- NbTi3Si4 (space group Pmmm): LAK (remark: doubtful: it includes the strain energy of another functional's geometry) formation energy -0.38 eV per atom
- SnBeSe<sub>2</sub> (space group R-3m, rhombohedral): GGA-PBEsol (remark: without LO-TO splitting) highest zone-center phonon 296 cm⁻¹
- PbSnO<sub>2</sub>Se (space group I4mm, tetragonal): GGA-PBEsol density of states within about 0.2 eV of the Fermi level 0.412 states/eV per atom
- ordered NaCl<sub>0.8</sub>Br<sub>0.2</sub> (space group R-3m, rhombohedral), -1.2% isotropic strain within the (0001) plane: GGA-PBEsol hole mass (harmonic mean over directions) 1.114 m_e, energy relative to the unstrained cell 1.244 meV/atom, mean in-plane stress, positive in tension -0.536 GPa
- Ga<sub>2</sub>AlAs<sub>3</sub> (space group I-4m2, tetragonal), +2% isotropic strain within the (001) plane: PET-MAD-S 1.6 (machine-learned potential) energy relative to the unstrained cell 5.822 meV/atom, mean in-plane stress, positive in tension 2.011 GPa
- ZnN<sub>2</sub>O<sub>6</sub> (space group Pa-3, cubic), -4.5% isotropic strain within the (110) plane: SevenNet-0 (machine-learned potential) volume 11.8 Å³ per atom
- Hf<sub>2</sub>TiS<sub>6</sub> (space group C2/m, monoclinic): MS2 (remark: doubtful: it includes the strain energy of another functional's geometry) formation energy -1.58 eV per atom
- Ca<sub>3</sub>Mn<sub>4</sub>Ge<sub>4</sub> (space group I-43m, cubic): GGA-PBE formation energy -0.33 eV per atom
- TaMo<sub>3</sub>C<sub>4</sub> (space group Pm-3m, cubic): SevenNet-0 (machine-learned potential) longitudinal speed of sound in a polycrystal 6.105 km/s, transverse speed of sound in a polycrystal 2.236 km/s, elastic Debye temperature 342.9 K
- monoclinic GaAlO3 (space group C2/m): MACE-MPA-0+D3(BJ) (machine-learned potential) formation energy -2.67 eV per atom
- FeSeS (space group Pmn21), +2.4% biaxial strain in the (100) plane, other dimensions held: HSE06 hybrid DFT calculated smallest direct gap 2.011 eV
- bismuth trisulfide (Bi<sub>2</sub>S<sub>3</sub>), two-dimensional structure, biaxially strained in plane by +2.4%: GGA-PBEsol lowest optical phonon at the zone centre (negative if imaginary) 38.84 cm⁻¹
- YInGa<sub>2</sub>O<sub>6</sub> (space group P-3m1, trigonal), under biaxial strain of +3% in the (0001) plane, other dimensions fixed: GGA-PBEsol hole mass (harmonic mean over directions) 1.918 m_e, energy relative to the unstrained cell 23.35 meV/atom, mean in-plane stress, positive in tension 10.07 GPa
- CuInF2Cl2 (space group P4mm): PBE+D3(BJ) (remark: doubtful) lattice constant c 7.757 Å
- RhS2 (space group Pnnm): SevenNet-l3i5 (machine-learned potential) volume 16.5 Å³ per atom; vs measured: RhS2 (Pa-3): volume 14.40 Å³/atom (diffraction)
- WC-type zirconium monotelluride, under biaxial strain of +1.5% in the (0001) plane, other dimensions fixed: GGA-PBE (remark: without LO-TO splitting) highest zone-center phonon 193 cm⁻¹